First-principles data

formula, symmetry, case, observed, functional, result
Zr2SeTe3, P3m1, -, -, rVV10, lattice parameter along the a axis 3.912 Å; c 27.45 Å; mass density 5.880 g cm⁻³; avg. NN distance rNN 2.882 Å; shortest Zr–X distance (X in the first shell) 2.739 Å; d_max from Zr to its first coordination shell 2.989 Å
Hf₅ZrN₆, "P2/m, no. 10", uniaxially strained by +0.5% along [010], -, DFT-r2SCAN, theoretical VBM–CBM gap 0.0 eV
CsRbVO₃, "Cmce, no. 64", -, -, PBE+U, cell volume per atom 22 Å3/atom
YPdSn, F-43m, -, -, DFT (LDA), frequency of the lowest Γ-point optical mode (negative values denote imaginary frequencies) 131.9 cm^-1
TaTiW₂, "Pmmm, no. 47", -, -, DFT-r2SCAN, mass density 15.05 g cm⁻³; avg. NN distance rNN 2.762 Å; lattice parameter along the a axis 3.188 Å; cell parameter along the b axis 4.511 Å; c 4.576 Å; mean distance d_avg of the 8 nearest atoms from the Ti site 2.775 Å
Ga2Al2N3Sb, Pm, -1.5% biaxial strain in the (001) plane, -, PET-MAD-S 1.6 (machine-learned potential), cell volume per atom 14 Å3/atom
TiSnSe4, P3m1, P3m1 order with 0% unlike pairs, -, DFT-HSE06, theoretical VBM–CBM gap 0.7 eV
YAu2Cd, Fm-3m, -, -, DFT (LDA), electronic DOS in a window of about ±0.2 eV centered on the Fermi energy 0.533 states/eV per atom; ⟨vF⟩ 7.300 10⁵ m/s
beta-GaS, P63/mmc, -1.6% biaxial strain in the (0001) plane, unstrained GaS (P63/mmc): volume 21.57 Å³/atom (diffraction), PBE+D3(BJ), cell volume per atom 21 Å3/atom
Cs₂BaZrS₄, "P3̄m1, no. 164", under 2 GPa pressure, -, DFT-PBE, electronic DOS in a window of about ±0.2 eV centered on the Fermi energy 0.888 states/eV per atom
Co₂Ga, "Cmmm, no. 65", -, -, DFT-PBEsol, mass density 9.186 g cm⁻³; avg. NN distance rNN 2.350 Å; lattice parameter along the a axis 3.918 Å; cell parameter along the b axis 6.826 Å; c 2.535 Å; mean distance d_avg of the 11 nearest atoms from the Co site 2.497 Å
AgAsO₂, "C2/m, no. 12", -, -, DFT-PBEsol, cell volume per atom 15 Å3/atom
SnGeSi₂O₈, "Pmmm, no. 47", uniaxially strained by +2.4% along [010], -, rSCAN, effective mass of electrons 0.32 m_0
Ti3V2Si3, P63/mcm, -3% biaxial strain in the (10-10) plane, -, PET-OMAD-S (machine-learned potential), cell volume per atom 13 Å3/atom
tungsten disulphide, -, ultrathin sheet, -, HSEsol, CBM depth below vacuum 3.8 eV
wurtzite gallium(III) phosphide, "P6₃mc, no. 186", -, GaP (F-43m): volume 20.24 Å³/atom (diffraction), GFN1-xTB (tight binding), cell volume per atom 23 Å3/atom
ordered Mg₀.₅Cd₀.₅Se, "R3m, no. 160", in the MgZnSe₂ lattice, -, DFT (LDA), avg. NN distance rNN 2.459 Å; mean distance d_avg of the 4 nearest atoms from the Cd site 2.508 Å
GeSi₂O₆, "C2, no. 5", "biaxially strained by +2% in the (001) plane, cell otherwise fixed", -, HSE06@PBE, theoretical VBM–CBM gap 6.6 eV
ordered MnSe₀.₅Te₀.₅, "P6̄m2, no. 187", -, -, SevenNet-l3i5 (machine-learned potential), B0 55 GPa
GdLaAg₄Sn₄, "P4mm, no. 99", +2% equibiaxial strain in (110), -, DFT-PBEsol, cell volume per atom 24 Å3/atom
Co₃Cu₂, "Immm, no. 71", uniaxially strained by +1.6% along [100], -, DFT (LDA), electronic DOS in a window of about ±0.2 eV centered on the Fermi energy 1.060 states/eV per atom; near-EF spin polarization -65.77 %; maximum site-projected spin moment 1.454 μ_B; E_strained − E_unstrained 1.813 meV/atom; uniaxial normal stress (compression negative) 3.729 GPa
YGaO₃, "R3c, no. 161", -, -, DFT-HSE06, theoretical VBM–CBM gap 5.1 eV
InGa₂AlO₆, "R3, no. 146", "uniaxially strained by +3% along [0001], zero transverse strain", -, DFT-PBEsol, E_strained − E_unstrained 7.704 meV/atom; uniaxial normal stress (compression negative) 8.876 GPa
HTaO3, R-3c, -, -, LAK, formation enthalpy -2.3 eV per atom